| compound | symmetry | case | lab value | functional | result |
|---|---|---|---|---|---|
| ScGa$_3$Al$_3$Sb$_7$ | No. 160 | - | - | PET-OMat-S+D3(BJ) (machine-learned potential) | elastic constant C$_{44}$ 16.47 GPa; VRH Poisson's ratio 0.308; v$_L$ (polycrystal) 4.091 km/s; polycrystalline shear wave velocity 2.156 km/s; elastic Debye temperature θ$_D$ 231.7 K |
| Sc2In2AlN5 | R3m | - | - | PET-OMAD-S (machine-learned potential) | elastic constant C$_{44}$ 108.0 GPa; VRH Poisson's ratio 0.240; v$_L$ (polycrystal) 7.537 km/s; polycrystalline shear wave velocity 4.410 km/s; elastic Debye temperature θ$_D$ 651.8 K |
| ordered Sc$_{0.25}$Al$_{0.75}$N | No. 160 | fixed GaAl$_3$N$_4$ cell | - | PET-OMat-S (machine-learned potential) | elastic constant C$_{44}$ 44.70 GPa; VRH Poisson's ratio 0.340; v$_L$ (polycrystal) 9.596 km/s; polycrystalline shear wave velocity 4.727 km/s; elastic Debye temperature θ$_D$ 712.1 K |
| Ca$_2$Ir$_3$Si | No. 166 | - | - | MACE-MPA-0 (machine-learned potential) | elastic constant C$_{44}$ 42.62 GPa; VRH Poisson's ratio 0.338; v$_L$ (polycrystal) 4.512 km/s; polycrystalline shear wave velocity 2.234 km/s; elastic Debye temperature θ$_D$ 287.2 K |
| Cs2NaBiBr6 | Fm-3m | - | - | DFT-PBEsol | elastic constant C$_{44}$ 5.53 GPa; VRH Poisson's ratio 0.290; v$_L$ (polycrystal) 2.512 km/s; polycrystalline shear wave velocity 1.367 km/s; elastic Debye temperature θ$_D$ 136.6 K |
| Mn14VCo | P4/mmm | - | - | MACE-MPA-0 (machine-learned potential) | elastic constant C$_{44}$ 95.98 GPa; VRH Poisson's ratio 0.375; v$_L$ (polycrystal) 4.437 km/s; polycrystalline shear wave velocity 1.985 km/s; elastic Debye temperature θ$_D$ 296.5 K |
| BaCaPCl | No. 160 | - | - | PET-MAD-S 1.6 (machine-learned potential) | elastic constant C$_{44}$ 16.16 GPa; VRH Poisson's ratio 0.281; v$_L$ (polycrystal) 4.083 km/s; polycrystalline shear wave velocity 2.255 km/s; elastic Debye temperature θ$_D$ 239.8 K |
| InSbS$_3$ | No. 156 | - | - | MACE-MPA-0+D3(BJ) (machine-learned potential) | elastic constant C$_{44}$ 10.54 GPa; VRH Poisson's ratio 0.324 |
| Sc4Ir3 | R-3m | - | - | SevenNet-0 (machine-learned potential) | elastic constant C$_{44}$ 32.58 GPa; VRH Poisson's ratio 0.389; v$_L$ (polycrystal) 4.117 km/s; polycrystalline shear wave velocity 1.752 km/s; elastic Debye temperature θ$_D$ 220.1 K |
| Au$_4$Ni | No. 139 | - | - | MACE-MPA-0 (machine-learned potential) | elastic constant C$_{44}$ 37.47 GPa; VRH Poisson's ratio 0.412; v$_L$ (polycrystal) 3.213 km/s; polycrystalline shear wave velocity 1.245 km/s; elastic Debye temperature θ$_D$ 164.7 K |
| fluorite-type AuGa$_2$ | - | - | Debye temperature = 192 K (calorimetric, specific heat at 1.4-4.2 K) | DFT-PBEsol | elastic constant C$_{44}$ 26.48 GPa; VRH Poisson's ratio 0.398; v$_L$ (polycrystal) 3.367 km/s; polycrystalline shear wave velocity 1.384 km/s; elastic Debye temperature θ$_D$ 175.6 K |
| Pt$_2$CoAl$_3$ | No. 123 | - | - | PET-OMat-S (machine-learned potential) | elastic constant C$_{44}$ 77.30 GPa; VRH Poisson's ratio 0.378; v$_L$ (polycrystal) 4.757 km/s; polycrystalline shear wave velocity 2.104 km/s; elastic Debye temperature θ$_D$ 295.7 K |
| HfFePtSi$_2$ | No. 119 | - | - | PET-OMat-S (machine-learned potential) | elastic constant C$_{44}$ 82.16 GPa; VRH Poisson's ratio 0.306; v$_L$ (polycrystal) 5.207 km/s; polycrystalline shear wave velocity 2.752 km/s; elastic Debye temperature θ$_D$ 373.7 K |
| TiGeO$_4$ | No. 141 | fixed ZrGeO$_4$ cell | - | PET-OMat-S+D3(BJ) (machine-learned potential) | elastic constant C$_{44}$ 12.65 GPa; VRH Poisson's ratio 0.366; v$_L$ (polycrystal) 5.926 km/s; polycrystalline shear wave velocity 2.723 km/s; elastic Debye temperature θ$_D$ 400.1 K |
| RbInS$_2$ | No. 166 | fixed RbRhS$_2$ cell | - | PET-OMat-S (machine-learned potential) | elastic constant C$_{44}$ 50.24 GPa; VRH Poisson's ratio 0.337; v$_L$ (polycrystal) 5.370 km/s; polycrystalline shear wave velocity 2.661 km/s; elastic Debye temperature θ$_D$ 320.0 K |
| Ga4Al2As3Bi3 | P3m1 | on the lattice of Ga4Al2As3Sb3 | - | DFT-PBEsol | elastic constant C$_{44}$ 23.68 GPa; VRH Poisson's ratio 0.322; v$_L$ (polycrystal) 3.962 km/s; polycrystalline shear wave velocity 2.032 km/s; elastic Debye temperature θ$_D$ 229.3 K |
| Ta2NbMo3 | R-3m | on the lattice of Hf2NbMo3 | - | PET-MAD-S 1.6 (machine-learned potential) | elastic constant C$_{44}$ 58.05 GPa; VRH Poisson's ratio 0.357; v$_L$ (polycrystal) 4.962 km/s; polycrystalline shear wave velocity 2.337 km/s; elastic Debye temperature θ$_D$ 296.9 K |
| LuSb2O4Cl | P4/mmm, #123 | - | - | SevenNet-l3i5 (machine-learned potential) | elastic constant C$_{44}$ 20.00 GPa; VRH Poisson's ratio 0.294; v$_L$ (polycrystal) 4.424 km/s; polycrystalline shear wave velocity 2.392 km/s; elastic Debye temperature θ$_D$ 317.9 K |
| Ca$_4$HgPb$_2$ | No. 166 | - | - | SevenNet-l3i5 (machine-learned potential) | elastic constant C$_{44}$ 10.82 GPa; VRH Poisson's ratio 0.328; v$_L$ (polycrystal) 2.869 km/s; polycrystalline shear wave velocity 1.452 km/s; elastic Debye temperature θ$_D$ 151.3 K |
| GdCuO$_2$ | No. 166 | - | - | DFT-PBEsol | elastic constant C$_{44}$ 11.37 GPa; largest single-site spin moment (m$_{max}$) 6.759 Bohr magnetons; VRH Poisson's ratio 0.384 |
| Ca$_2$Ni$_3$CuSnSi | No. 156 | fixed Ca$_2$Ni$_3$CuSiGe cell | - | MACE-MPA-0 (machine-learned potential) | elastic constant C$_{44}$ 23.36 GPa; VRH Poisson's ratio 0.283; v$_L$ (polycrystal) 4.564 km/s; polycrystalline shear wave velocity 2.512 km/s; elastic Debye temperature θ$_D$ 319.3 K |
| Mg$_2$ScVO$_6$ | No. 146 | - | - | SevenNet-l3i5 (machine-learned potential) | elastic constant C$_{44}$ 54.85 GPa; VRH Poisson's ratio 0.301; v$_L$ (polycrystal) 7.653 km/s; polycrystalline shear wave velocity 4.080 km/s; elastic Debye temperature θ$_D$ 613.7 K |
| TaRu5Al4 | P4/mmm | - | - | PET-OMAD-S (machine-learned potential) | elastic constant C$_{44}$ 112.7 GPa; VRH Poisson's ratio 0.276; v$_L$ (polycrystal) 6.141 km/s; polycrystalline shear wave velocity 3.416 km/s; elastic Debye temperature θ$_D$ 473.7 K |
| RuRh$_2$Al$_3$ | No. 164 | - | - | SevenNet-l3i5 (machine-learned potential) | elastic constant C$_{44}$ 66.68 GPa; VRH Poisson's ratio 0.342; v$_L$ (polycrystal) 6.041 km/s; polycrystalline shear wave velocity 2.958 km/s; elastic Debye temperature θ$_D$ 415.2 K |
| Cs$_2$ZnGeSe$_4$ | No. 125 | - | - | SevenNet-0 (machine-learned potential) | elastic constant C$_{44}$ 4.39 GPa; VRH Poisson's ratio 0.330; v$_L$ (polycrystal) 2.511 km/s; polycrystalline shear wave velocity 1.266 km/s; elastic Debye temperature θ$_D$ 132.1 K |
| Zr3W2 | I4/mmm | - | - | PET-MAD-S 1.6 (machine-learned potential) | elastic constant C$_{44}$ 20.12 GPa; VRH Poisson's ratio 0.424; v$_L$ (polycrystal) 3.289 km/s; polycrystalline shear wave velocity 1.195 km/s; elastic Debye temperature θ$_D$ 149.2 K |
| Cd$_4$BeSTe$_4$ | No. 160 | - | - | PET-OMAD-S (machine-learned potential) | elastic constant C$_{44}$ 14.51 GPa; VRH Poisson's ratio 0.341; v$_L$ (polycrystal) 3.475 km/s; polycrystalline shear wave velocity 1.707 km/s; elastic Debye temperature θ$_D$ 184.2 K |
| LaSc$_2$ZnN | No. 123 | - | - | MACE-MPA-0 (machine-learned potential) | elastic constant C$_{44}$ 38.50 GPa; VRH Poisson's ratio 0.278; v$_L$ (polycrystal) 5.290 km/s; polycrystalline shear wave velocity 2.934 km/s; elastic Debye temperature θ$_D$ 357.8 K |
| Al4As3Sb | P-4m2 | - | - | PET-OMAD-S (machine-learned potential) | elastic constant C$_{44}$ 43.86 GPa; VRH Poisson's ratio 0.270; Vickers hardness predicted by an empirical model 5.023 GPa; v$_L$ (polycrystal) 5.224 km/s; polycrystalline shear wave velocity 2.931 km/s; elastic Debye temperature θ$_D$ 335.0 K |
| BeCdSe2 | I-42d | - | - | PET-MAD-S 1.6 (machine-learned potential) | elastic constant C$_{44}$ 40.65 GPa; VRH Poisson's ratio 0.286; v$_L$ (polycrystal) 4.399 km/s; polycrystalline shear wave velocity 2.410 km/s; elastic Debye temperature θ$_D$ 284.9 K |
| AgScSe2 | P3m1 | - | - | PET-OMAD-S+D3(BJ) (machine-learned potential) | elastic constant C$_{44}$ 5.85 GPa; VRH Poisson's ratio 0.418; v$_L$ (polycrystal) 3.875 km/s; polycrystalline shear wave velocity 1.457 km/s; elastic Debye temperature θ$_D$ 175.6 K |
| Nb$_5$Mn$_4$Cu | No. 123 | - | - | MACE-MPA-0 (machine-learned potential) | elastic constant C$_{44}$ 56.28 GPa; VRH Poisson's ratio 0.363; v$_L$ (polycrystal) 5.587 km/s; polycrystalline shear wave velocity 2.589 km/s; elastic Debye temperature θ$_D$ 354.6 K |